Simulation summary

Q: What does HSE06 hybrid DFT give for tetragonal SrHfO3 [I4/mcm] (+0.75% uniaxial strain along [110])?
A: The length of lattice vector a is 5.749 angstrom, the c-axis lattice parameter is 8.241 angstrom, the density is 7.659 g/cm^3, the mean NN distance is 2.178 angstrom, the shortest Hf–neighbor distance in the first coordination shell is 2.060 angstrom and the longest Hf bond length in the first coordination shell is 2.080 angstrom.
When unstrained SrHfO3 (perovskite) is measured, the density is 7.74 g/cm³ (from unit-cell volume).

Q: What does r2SCAN meta-GGA give for Ag₂CaLi₂P₂ [No. 166]?
A: The length of lattice vector a is 4.313 angstrom, the c-axis lattice parameter is 22.75 angstrom, the density is 4.508 g/cm^3, the mean NN distance is 2.603 angstrom, the shortest Li–neighbor distance in the first coordination shell is 2.541 angstrom and the longest Li bond length in the first coordination shell is 3.352 angstrom.

Q: What does HSE06 hybrid DFT give for PtSrF₆ [No. 225]?
A: The length of lattice vector a is 8.676 angstrom, the density is 4.034 g/cm^3, the mean NN distance is 1.992 angstrom, the shortest Sr–neighbor distance in the first coordination shell is 2.405 angstrom and the longest Sr bond length in the first coordination shell is 2.405 angstrom.

Q: What does r2SCAN meta-GGA give for Cr₃B₄ [No. 71] (at 4 GPa)?
A: The length of lattice vector a is 2.887 angstrom, the lattice constant b is 2.916 angstrom, the c-axis lattice parameter is 12.93 angstrom, the density is 6.076 g/cm^3, the mean NN distance is 1.911 angstrom and the shortest B–neighbor distance in the first coordination shell is 1.717 angstrom.
Experimentally, Cr3B4 (Immm) has a = 2.952, b = 2.986, c = 13.02 Å (diffraction, on the paper's own axes). Experimentally, Cr3B4 (Immm) at ambient pressure has a density of 5.763 g/cm³ (X-ray density).

Q: What does r2SCAN meta-GGA give for BaSn [P63/mmc]?
A: The length of lattice vector a is 5.761 angstrom, the c-axis lattice parameter is 6.053 angstrom, the density is 4.887 g/cm^3, the mean NN distance is 3.340 angstrom and the min. NN distance for Sn is 3.027 angstrom.

Task: estimate the r2SCAN+D3(BJ) result for Zr₂HfSe₆ [No. 163] (+2% biaxial strain in the (0001) plane).
Answer: length of lattice vector a 6.663 angstrom, c-axis lattice parameter 12.24 angstrom, density 5.889 g/cm^3, mean NN distance 2.684 angstrom, shortest Zr–neighbor distance in the first coordination shell 2.705 angstrom and longest Zr bond length in the first coordination shell 2.706 angstrom

Q: What does GGA-PBEsol give for Ni₂Np [No. 166] (+1% uniaxial strain along [0001])?
A: The length of lattice vector a is 4.853 angstrom, the c-axis lattice parameter is 12.25 angstrom, the density is 14.14 g/cm^3, the mean NN distance is 2.571 angstrom, the shortest Ni–neighbor distance in the first coordination shell is 2.427 angstrom and the longest Ni bond length in the first coordination shell is 2.476 angstrom.

Task: estimate the r2SCAN meta-GGA result for Ti₈Ge [No. 139] (-1% uniaxial strain along [110]).
Answer: length of lattice vector a 8.721 angstrom, c-axis lattice parameter 3.959 angstrom, density 5.026 g/cm^3, mean NN distance 2.830 angstrom, shortest Ge–neighbor distance in the first coordination shell 2.814 angstrom and longest Ge bond length in the first coordination shell 2.892 angstrom

Task: estimate the r2SCAN meta-GGA result for Hf3WO8 [P-4m2].
Answer: length of lattice vector a 3.556 angstrom, c-axis lattice parameter 10.13 angstrom, density 10.98 g/cm^3 and mean NN distance 2.056 angstrom

Task: estimate the r2SCAN+D3(BJ) result for C₁₄H₁₄B₂N₂O₁₂Pt [No. 2] (at 4.5 GPa).
Answer: length of lattice vector a 3.269 angstrom, lattice constant b 9.740 angstrom, c-axis lattice parameter 12.09 angstrom, density 2.768 g/cm^3, mean NN distance 1.147 angstrom and shortest C–neighbor distance in the first coordination shell 1.075 angstrom

Q: What does r2SCAN meta-GGA give for NiMn₅ [No. 38] (+2% uniaxial strain along [010])?
A: The length of lattice vector a is 3.923 angstrom, the lattice constant b is 2.498 angstrom, the c-axis lattice parameter is 12.79 angstrom, the density is 8.832 g/cm^3, the mean NN distance is 2.414 angstrom and the shortest Mn–neighbor distance in the first coordination shell is 2.401 angstrom.

Task: estimate the GGA-PBEsol result for Sn₂PtLa [No. 11].
Answer: length of lattice vector a 4.561 angstrom, lattice constant b 4.566 angstrom, c-axis lattice parameter 9.670 angstrom, density 9.639 g/cm^3, mean NN distance 2.793 angstrom and β (conventional cell) 102.1 deg

Q: What does r2SCAN+D3(BJ) give for ordered HfSe₁.₈Te₀.₂ [No. 156] (-1% biaxial strain in the (0001) plane)?
A: The length of lattice vector a is 3.725 angstrom, the c-axis lattice parameter is 31.47 angstrom, the density is 7.600 g/cm^3, the mean NN distance is 2.668 angstrom, the shortest Hf–neighbor distance in the first coordination shell is 2.632 angstrom and the longest Hf bond length in the first coordination shell is 2.859 angstrom.

Task: estimate the r2SCAN meta-GGA result for Y4Au4SiGe3 [Cm] (+1.2% biaxial strain in the (010) plane).
Answer: length of lattice vector a 17.02 angstrom, lattice constant b 4.340 angstrom, c-axis lattice parameter 7.688 angstrom, density 9.106 g/cm^3, mean NN distance 2.711 angstrom and shortest Si–neighbor distance in the first coordination shell 2.517 angstrom

Task: estimate the HSE06 hybrid DFT result for SnAl₂MnO₆ [No. 146].
Answer: length of lattice vector a 5.066 angstrom, c-axis lattice parameter 13.40 angstrom, density 5.413 g/cm^3 and mean NN distance 1.912 angstrom

Q: What does r2SCAN meta-GGA give for AlPdZrLi [No. 215]?
A: The length of lattice vector a is 6.363 angstrom, the density is 5.970 g/cm^3 and the mean NN distance is 2.743 angstrom.